DFT results

* In4Ga2AsSb5 in P3m1, neutral Sb-on-In antisite (site 1 of 4), 36-atom cell: HISS calculated energy gap between occupied and unoccupied states 0.000 eV
* TaPt2Se3Te3 in Cm: MACE-MPA-0 (machine-learned potential) formation energy -0.41 eV per atom
* VTe4 in Cccm, neutral vanadium vacancy defect (Va_{V}), 30-atom cell, V-rich: HSE (remark: doubtful: it includes the strain energy of another functional's geometry) energy of formation 1.65 eV
* CaTlI3 in P21/m, sheet, 1 layer: rVV10 CBM effective mass 1.21 m₀
* ordered FeNi5As0.5P0.5 in I4/mmm: mBEEF average DOS within approximately ±0.4 eV of the Fermi level 0.505 states/eV per atom, spin polarization around the Fermi energy -35.40 %, maximum atom-resolved spin moment 3.358 μB
* Ag2PbMnCl6 in R-3: r²SCAN+rVV10 formation energy -1.17 eV per atom
* BeZn3Te2S2 in Cmm2: HSE CBM effective mass 0.23 m₀
* Ti6ZnAs2 in P-62m: GGA-PBEsol calculated bandgap 0.00 eV
* YCuZn(10-10) surface in P-62m, 12.2 Å film: GGA-PBEsol (remark: doubtful) average DOS within approximately ±0.2 eV of the Fermi level 0.913 states/eV per atom
* SrB2C2(100) surface in P4/mbm, 10.8 Å film: HSEsol+SOC CBM depth below vacuum 3.68 eV
* Nb2VWC3 in R3m: r²SCAN mean atomic volume 11.6 Å³ per atom
* PdPtSn in P31m: HSE average DOS within approximately ±0.4 eV of the Fermi level 0.190 states/eV per atom
* TaRhCo4 in F-43m, Mo substituting for Ta, 1 in 4: r²SCAN+rVV10 (remark: doubtful) substitution energy 1.07 eV
* MgMoN2 in P63/mmc, germanium atom occupying a magnesium lattice site (Ge_{Mg}), 1 in 8: HSE substitution energy 4.90 eV
* MgY2Ag, (110) film, about 10 Å thick, with Cd for the outermost Ag: MS-B86bl electron work function 3.67 eV
* LiSrMgSiN3 in C2/m: PET-MAD-S 1.6 (machine-learned potential) formation energy -1.18 eV per atom
* PdNi2Si4 in R-3m, gallium atom occupying a silicon lattice site (Ga_{Si}) (9-fold site), 1 in 16: r²SCAN unit cell dimension a 3.670 Å, lattice constant c 24.55 Å, average distance from the impurity site to the 9 nearest atoms 2.706 Å, change in average atomic volume 0.489 %
* TaSe2 in R-3m, free-standing 2D crystal, 2 layers: LDA+SOC electron work function 4.98 eV [experiment: TaSe2 (P63/mmc): work function 5.5 eV (film, 4 layers, in-situ ultraviolet photoemission)]
* CaAsSe3 in P1, iodine atom occupying a selenium lattice site (I_{Se}) (site 4 of 6), 1 in 18: r²SCAN calculated energy gap between occupied and unoccupied states 0.000 eV
* C14 Laves phase URe2: DFT-LDA (remark: doubtful: it includes the strain energy of another functional's geometry) formation energy 0.11 eV per atom
* CaLa3Se4 in Cmmm, neutral lanthanum vacancy defect (Vac_{La}) (site 2 of 2), 32-atom cell: r²SCAN mean outward relaxation of the nearest neighbours around the defect -0.002 Å, maximum host-atom displacement 0.065 Å
* LuSi2NbO8 in I-4, neutral silicon vacancy defect (Vac_{Si}) (site 1 of 2), 60-atom cell, from the pure elements: r²SCAN energy of formation 12.86 eV
* ordered In0.75Al0.25P0.25As0.75 in Pmm2: r²SCAN unit cell dimension a 4.191 Å, b-axis lattice constant 4.206 Å, lattice constant c 11.91 Å, ρ 4.960 g cm⁻³, average nearest-neighbor distance 2.551 Å, average distance d_avg from In to the 4 nearest atoms 2.615 Å
* KO3I(010) surface in P21/m, 6.4 Å film: GGA-PBEsol average nearest-neighbor distance 1.978 Å, film thickness measured between the outermost atomic centers 5.449 Å, shortest interatomic distance d_min 1.806 Å
* Sn2Pb3Se5S in C2/m: MS-PBEl (remark: doubtful: it includes the strain energy of another functional's geometry) ΔE_mix vs. C2/m Sn5Se5S and C2/m Pb5Se5S -38.74 meV atom⁻¹
* Ru3NiAl4 in I4/mmm: GGA-PBEsol (remark: doubtful) average DOS within approximately ±0.4 eV of the Fermi level 0.470 states/eV per atom
* LiSbS in P21/m, bismuth atom occupying a sulfur lattice site (Bi_{S}), 1 in 8: HSE substitution energy 3.08 eV
* Y2Co2In in C2/c: DFT-LDA average DOS within approximately ±0.4 eV of the Fermi level 0.959 states/eV per atom, spin polarization around the Fermi energy -6.13 %, maximum atom-resolved spin moment 0.235 μB
* TaNb6Ru7 in C2/m: GGA-PBEsol (remark: without LO-TO splitting) maximum zone-center phonon frequency (no LO-TO splitting) 255 1/cm
* Cs4RuO4(010) surface in C2/m, 9.9 Å film: r²SCAN CBM depth below vacuum 2.74 eV
* HfRhPtIn in I-4m2, (100) surface, 4.2 Å film: MACE-MPA-0 (machine-learned potential) surface energy γ 1.35 J m-2
* MgYSn2 in P4/mmm, Ca substituting for Mg, 1 in 8: r²SCAN unit cell dimension a 4.796 Å, lattice constant c 4.345 Å, average distance from the impurity site to the 12 nearest atoms 3.363 Å, change in average atomic volume 1.305 %